Calculated properties

Crystal	Space group	Case	Functional	Remark	Result	observed
MgSnTe₂	#166	at 1 GPa	r2SCAN meta-GGA	-	DOS near E_F (about ±0.2 eV) 0.018 states/eV per atom	-
magnesium orthosilicate	#36	-	rigid-ion Morse (force field)	-	V/N 9.1 A^3/atom	Mg2SiO4 (Pnma): volume = 10.37 Å³/atom (295 K, diffraction)
Cs2MgBr4	I4/mmm	-	r2SCAN meta-GGA	-	total (electronic + ionic) dielectric constant 7.1	-
Mn2IrB2	Cmmm	-	PET-OMat-S (machine-learned potential)	without LO-TO splitting	highest phonon wavenumber at q = 0 (without LO–TO splitting) 776 cm^-1	-
AuAsTe₄	#12	[100] axis strained by +1.5%, remaining dimensions unchanged	r2SCAN meta-GGA	without LO-TO splitting	highest phonon wavenumber at q = 0 (without LO–TO splitting) 146 cm^-1	-
diplatinum silicide	#71	with the lattice vectors of Cu₂Si	DFT-LDA	without LO-TO splitting	highest phonon wavenumber at q = 0 (without LO–TO splitting) 382 cm^-1	-
Cd6HgTe7	R3m	-	r2SCAN meta-GGA	without LO-TO splitting	highest phonon wavenumber at q = 0 (without LO–TO splitting) 159 cm^-1	-
BaPdSi₃	#107	-	HSE06 hybrid DFT	-	V/N 19.7 A^3/atom	-
ZrRhPt	#194	with the lattice vectors of TiRhPt	r2SCAN meta-GGA	-	average distance from each atom to its closest neighbor 2.574 Å; mean bond length between the Zr site and its 11 nearest neighbours 2.730 Å	-
HfZr₃Au₂	#99	-	LDA (VWN)	-	DOS near E_F (about ±0.2 eV) 0.513 states/eV per atom	-
CaZn₃O₄	#160	-	DFT-LDA	-	electron effective mass 0.21 m0	-
K₂TaNbO₆	#44	(010) in-plane biaxial strain of +2%, no out-of-plane cell relaxation	r2SCAN meta-GGA	-	lowest zone-center optical phonon frequency (negative if imaginary) 110.4 cm^-1; mean high-frequency relative permittivity 4.599; static refractive index n(0) averaged over directions 2.144	KTa0.5Nb0.5O3 (alloy): refractive index = 2.275 (film, at 488 nm)
RbK₂ScCl₆	#148	[112̄0] axis strained by +1.5%, remaining dimensions unchanged	DD-PBE0	-	calculated bandgap 8.19 eV	-
AgCu2Al	I4/mmm	-	r2SCAN meta-GGA	-	density ρ 7.995 g/cm3; average distance from each atom to its closest neighbor 2.669 Å; unit-cell edge length a 3.820 Å; unit cell dimension c 7.457 Å; mean bond length between the Ag site and its 12 nearest neighbours 2.680 Å	-
SrIn2O4	P21	-	MACE-MPA-0 (machine-learned potential)	-	V/N 16.4 A^3/atom	SrIn2O4 (Pnma): volume = 13.10 Å³/atom (diffraction)
Cu₂HgSnSe₂Te₂	#42	+1% axial strain in the [010] direction	HSE06 hybrid DFT	-	V/N 27.8 A^3/atom	-
Ba2Au4AlGaGe2	C222	-	MS-PBEl	-	DOS near E_F (about ±0.4 eV) 0.447 states/eV per atom	-
NbCoSi	#216	with the lattice vectors of VCoSi	GGA-PBEsol	-	calculated E_g^dir 1.026 eV	-
Cd4MgS4Se	R3m	+2.4% biaxial strain in the (11-20) plane, other dimensions held	GGA-PBEsol	doubtful	mean high-frequency relative permittivity 6.257; static refractive index n(0) averaged over directions 2.502	-
VCo2	Immm	-	PBEsol+DMFT	-	calculated bandgap 0.00 eV	-
Ca2CuO2Cl	R-3m	-	GGA-PBEsol	doubtful	electron effective mass 1.08 m0	-
Sc₄CSeS₂	#10	-	HISS	-	DOS near E_F (about ±0.2 eV) 0.241 states/eV per atom	-
Ga3AlN3P	R3m	-	GGA-PBEsol	doubtful: the gap is so narrow that the bands may be inverted	electron effective mass 0.23 m0	-
YAlN₂	#156	+1.5% axial strain in the [11̄00] direction	r2SCAN meta-GGA	-	V/N 14.3 A^3/atom	-